Calculated properties

At the PBEsol level, TaVIr$_2$O$_8$ (Immm, #71) (remark: without LO-TO splitting) shows a highest zone-center phonon of 802 cm⁻¹.
At the r²SCAN level, Ca4Zn2SbAsBi2 (Cm) (remark: without LO-TO splitting) shows a highest zone-center phonon of 248 cm⁻¹.
At the r²SCAN level, InAl$_2$AsBi$_2$ (P3m1, #156) (remark: without LO-TO splitting) shows a highest zone-center phonon of 303 cm⁻¹.
At the PBEsol level, Zn$_4$SnSe$_5$ (I4/mmm, #139) (remark: without LO-TO splitting) shows a highest zone-center phonon of 188 cm⁻¹.
At the PET-MAD-S 1.6 (machine-learned potential) level, W$_2$TiSiC$_4$ (P3m1, #156) (+2% biaxial strain in the (0001) plane, other dimensions held) (remark: without LO-TO splitting) shows a highest zone-center phonon of 737 cm⁻¹.
According to r²SCAN, HfMoGe (Pnma) (+1% biaxial strain in the (010) plane) (remark: without LO-TO splitting) has a highest zone-center phonon of 303 cm⁻¹.
According to optB88-vdW, L12 zirconium trialuminide (remark: without LO-TO splitting) has a highest zone-center phonon of 305 cm⁻¹.
At the PET-OMat-S (machine-learned potential) level, NiAu2Zn (P4mm) (remark: without LO-TO splitting) shows a highest zone-center phonon of 207 cm⁻¹.
According to LDA, TaO (Fm-3m) (on the lattice of TaC) (remark: without LO-TO splitting) has a highest zone-center phonon of 163 cm⁻¹.
At the PBEsol level, cubic rubidium hexafluorosilicate (Fm$\bar{3}$m, #225) (remark: without LO-TO splitting) shows a highest zone-center phonon of 718 cm⁻¹. As measured, Rb2SiF6 (Fm-3m) has a highest zone-centre phonon of 732 cm⁻¹ (powder, infrared absorption in Nujol mull).
According to PBEsol, HfPtPdCu (I$\bar{4}$m2, #119) (+2.4% biaxial strain in the (001) plane, other dimensions held) (remark: without LO-TO splitting) has a highest zone-center phonon of 164 cm⁻¹.
According to PBEsol, PdInSn (Cmmm) (remark: without LO-TO splitting) has a highest zone-center phonon of 179 cm⁻¹.
According to HSE06+D3, HP1-SiS2 (P21/c) (at 4 GPa) (remark: without LO-TO splitting) has a highest zone-center phonon of 626 cm⁻¹. Experiment gives SiS2 (bulk chain structure of edge-sharing tetrahedra, Ibam) at ambient pressure a highest zone-centre phonon of 630 cm⁻¹ (Raman).
According to PET-MAD-S 1.6 (machine-learned potential), Cd$_2$Hg$_2$S$_3$Se (Pmm2, #25) (remark: without LO-TO splitting) has a highest zone-center phonon of 264 cm⁻¹.
At the PET-OMAD-S (machine-learned potential) level, Y$_4$Te$_3$ (R$\bar{3}$m, #166) (remark: without LO-TO splitting) shows a highest zone-center phonon of 190 cm⁻¹.
According to PBEsol, NbV$_2$Si$_6$ (C222, #21) (remark: without LO-TO splitting) has a highest zone-center phonon of 434 cm⁻¹.
At the r²SCAN level, Mn$_5$Ge (P$\bar{3}$m1, #164) (remark: without LO-TO splitting) shows a highest zone-center phonon of 266 cm⁻¹.
According to PBEsol, Be3N2 (P63/mmc) (remark: without LO-TO splitting) has a highest zone-center phonon of 1108 cm⁻¹.
According to MACE-MPA-0 (machine-learned potential), Ga5N3As2 (R3m) (at 7.5 GPa) (remark: doubtful: it relaxed to a cell whose proportions differ from the given one's by over 8%; without LO-TO splitting) has a highest zone-center phonon of 632 cm⁻¹.
According to r²SCAN, fluorite titanium dioxide (Fm$\bar{3}$m, #225) (remark: without LO-TO splitting) has a highest zone-center phonon of 595 cm⁻¹. Experiment gives TiO2 (rutile, P42/mnm) a highest zone-centre phonon of 826 cm⁻¹ (B2g, highest Raman-active mode).
At the r2SCAN+rVV10 level, Sc$_4$S$_3$ (R$\bar{3}$m, #166) (remark: without LO-TO splitting) shows a highest zone-center phonon of 342 cm⁻¹.
At the PBEsol level, InAl$_4$N$_2$As$_3$ (R3m, #160) (remark: without LO-TO splitting) shows a highest zone-center phonon of 670 cm⁻¹.
According to PBE0, NaAlAsH (P6$_3$mc, #186) (at 3 GPa) (remark: without LO-TO splitting) has a highest zone-center phonon of 1724 cm⁻¹.
At the PBEsol level, GaAl4P4As (R3m) (remark: without LO-TO splitting) shows a highest zone-center phonon of 455 cm⁻¹.